We ran PBE on MnCoNi2 [Pmmm] and found that its net magnetic moment is 1.5 μB/atom.
We ran r2SCAN on Cs2RbFeF6 [Fm-3m] and found that its net magnetic moment is 0.5 μB/atom.
When Fe₅Co₄Ni [P4/mmm] is calculated with PBEsol, the net magnetic moment is 2.1 μB/atom. When Fe5Co4Ni (alloy, Im-3m) is measured, the saturation moment per atom is 2.126 μB (300 K, VSM saturation at room temperature).
We ran r2SCAN on AgNiNbO₄ [P4₃22] and found that its net magnetic moment is 0.3 μB/atom.
When PdCrO2 [C2/m] (-3% uniaxial strain along [010]) is calculated with PBE, the net magnetic moment is 0.0 μB/atom.
When Sr₂FeBiO₆ [Fm-3m] is calculated with AM05 (remark: not the ground state), the net magnetic moment is 0.3 μB/atom.
We ran HSE06 on TaTiV2O8 [Cm] and found that its net magnetic moment is 0.2 μB/atom.
When Mn₂NiAuAs₂ [R3m] is calculated with revPBE, the net magnetic moment is 1.5 μB/atom.